Y3InO6 (R3) was studied in HSE06, where its theoretical energy gap equals 5.28 eV. In experiments on Y1.5In0.5O3 (alloy, Ia-3), the band gap is 4.7 eV (film, UV-vis transmission).
MoNW (C2/m) was studied in SevenNet-0 (machine-learned potential), where its average volume per atom equals 12.2 A^3/atom.
Within PET-MAD-S 1.6 (machine-learned potential), AlIn2N4Sc (Cmmm) is found to have a lowest optical phonon frequency at Γ (imaginary shown as negative) of 118.7 cm-1.
ISY (R-3m) was studied in rev-vdW-DF2, where its average volume per atom equals 31.1 A^3/atom.
Au2MgSc (P63/mmc) was studied in PET-MAD-S 1.6 (machine-learned potential) (remark: without LO-TO splitting), where its highest Γ-point phonon frequency equals 283 cm-1.
Within HSE06, ordered TiS1.75Te0.25 (R3m) (remark: without LO-TO splitting) is found to have a highest Γ-point phonon frequency of 394 cm-1.
Within PBEsol+D3(BJ), boron monosulfide (BS) (P-3m1) is found to have a theoretical energy gap of 1.65 eV. Experiment gives BS (rhombohedral (r-BS), R-3m) an optical gap of 3.1 eV (powder, absorption onset at 400 nm, p-type, UV-vis absorption).
Zr2IrNi3 (R-3m) was studied in PBEsol+DMFT, where its long-time d-shell moment in the paramagnet (maximum over sites) equals 0.069 μB, its max. instantaneous d moment equals 1.052 μB and its mass enhancement m*/m equals 1.207.
Within B1WC, KNaO6Ta2 (Fm-3m) (-4.5% biaxial strain in the (001) plane, other dimensions held) is found to have a theoretical energy gap of 3.67 eV.
Cu3InO2 (R-3m) (at 5 GPa) was studied in r2SCAN, where its average DOS within approximately ±0.2 eV of the Fermi level equals 0.091 states/eV per atom, its isotropically averaged Drude plasma energy equals 2.118 eV, its Drude plasma frequency for light polarized in the basal plane equals 2.384 eV, its free-carrier plasma energy in the c direction equals 1.448 eV, its product of resistivity and electron mean free path, averaged over directions equals 63.17 10⁻¹⁶ Ω m² and its in-plane ρ_0 × λ (⊥ c) equals 51.12 10⁻¹⁶ Ω m².
Within LDA, AlF5KRb (Pmmm) (+4.5% shear strain between [010] and [100]) is found to have a strain-induced change in total energy of 1.801 meV per atom and a shear stress of 0.817 GPa.
AuPdSn (P4/nmm) was studied in r2SCAN, where its c-axis resistivity–mean free path product equals 9.623 10⁻¹⁶ Ω m².